When an isolated sheet of Ba2SnGeSe4 (lattice fixed to that of Ba2SnGeS4) is calculated with DFT (LDA), the avg. NN distance rNN is 2.804 Å, the thickness between the outermost atoms is 9.298 Å and the average distance from the Se site to its first coordination shell is 2.971 Å.
When Be2RuPt in P4/mmm (at 2 GPa) is calculated with DFT (LDA), the density of electronic states g(E) within roughly 0.2 eV on either side of the Fermi level is 0.585 states/eV per atom.
Measurements on AgAsSe2 (rocksalt (B1), Fm-3m) find a band gap of 0.9 eV. We ran HSE06@PBE on AgAsSe2 in P3m1 and found that its theoretical electronic band gap is 0.8 eV.
When BaB2ZrO6 in R-3 (-3% (0001) biaxial strain) is calculated with DFT-PBEsol, the out-of-plane strain normal to (0001) is 5.469 %.
We ran DFT-r2SCAN on CsCu2Br3 in Cmcm and found that its average electron effective mass is 0.35 m0.
When Ta5CrC6 in Cmmm is calculated with DFT-PBE, the magnetization M is 0.2 μ_B/atom.
When B2 ruthenium aluminide (-1% (111) biaxial strain) is calculated with CHGNet 0.3.0 (machine-learned potential), the lowest zone-center optical phonon frequency (negative if imaginary) is 149.3 cm-1.
We ran rev-vdW-DF2 on Cd2PCl in P4mm and found that its average volume per atom is 24 A^3/atom.
We ran PBEsol+D3(BJ) on an isolated sheet of Bi5SbTe9 (strained -0.5% along both in-plane axes) and found that its average electron effective mass is 0.09 m0.
When BaZrO3 (Pm-3m) is measured, the volume is 14.73 Å³/atom (diffraction). We ran CHGNet 0.3.0 (machine-learned potential) on barium zirconate (BaZrO3) in I4/m and found that its average volume per atom is 18 A^3/atom.
We ran DFT-r2SCAN on LiMnAsO4 in Pnma (+1% uniaxial strain along [001]) (remark: not the ground state) and found that its maximum site-projected spin moment is 4.222 μB.
When CdHg2SeTe2 in P3m1 is calculated with Stillinger-Weber (force field), the lowest zone-center optical phonon frequency (negative if imaginary) is 34.36 cm-1.
When Ga3PAs2 in P3m1 is calculated with DFT-HSE06, the theoretical electronic band gap is 1.4 eV.
We ran GW (G0W0 from PBEsol) on ordered Sc0.5Al0.5N in P-3m1 and found that its theoretical electronic band gap is 1.4 eV.
Measurements on unstrained BaTiO3 (Pm-3m) find a volume of 13.14 Å³/atom (298 K, diffraction). When cubic perovskite barium titanate ([001] axis strained uniaxially by +1%) is calculated with MACE-MPA-0 (machine-learned potential), the average volume per atom is 13 A^3/atom.
When PbTi2SnO6 in P4mm is calculated with DFT-r2SCAN, the E_f is -2.5 eV per atom.
When BiVTe4 in P2/m is calculated with PBE+D3(BJ), the density is 7.524 g/cm3, the avg. NN distance rNN is 2.754 Å, the length of lattice vector a is 5.935 Å, the unit cell dimension b is 3.787 Å, the c is 7.592 Å and the conventional unit cell angle β is 94.90 deg.
We ran DFT-r2SCAN on Pt2Ru2GeSi3 in Pm (+1.5% (001) biaxial strain) and found that its longest Si–neighbour distance in the first coordination sphere is 2.810 Å and its out-of-plane strain normal to (001) is -1.237 %.
We ran HSE06@PBE on YInGa2O6 in P-3m1 (+3% equibiaxial strain in (0001), other strain components zero) and found that its theoretical electronic band gap is 3.0 eV.
We ran DFT-PBE on PtP2 in C2/c (remark: doubtful) and found that its Hill shear modulus is 76.07 GPa, its E_Hill is 191.2 GPa, its Poisson's ratio (Hill) is 0.257, its polycrystalline longitudinal sound velocity is 5.293 km s⁻¹, its transverse elastic wave velocity in the polycrystal is 3.027 km s⁻¹ and its θD^el is 388.4 K.
When tellurium (Te) in Pm-3m (shear strain of +3.38% between the [100] and [001] directions) is calculated with DFT (LDA), the density of electronic states g(E) within roughly 0.2 eV on either side of the Fermi level is 0.538 states/eV per atom, the average band velocity magnitude at EF is 16.25 10⁵ m/s, the strain energy is 0.070 meV atom⁻¹ and the shear component of the stress tensor is 0.082 GPa.
We ran DFT-PBEsol on ordered Sn0.25Si0.75O2 in P2/m (shear strain of +3.6% between the [010] and [100] directions) and found that its strain energy is 5.986 meV atom⁻¹ and its shear component of the stress tensor is 5.974 GPa.
We ran DFT-PBEsol on spinel sodium tungstate and found that its lowest zone-center optical phonon frequency (negative if imaginary) is 89.99 cm-1.
When SnSi11 in C222 (+1.6% equibiaxial strain in (001), other strain components zero) is calculated with DFT-r2SCAN, the density of electronic states g(E) within roughly 0.4 eV on either side of the Fermi level is 0.346 states/eV per atom and the average in-plane stress (tensile positive) is 3.614 GPa.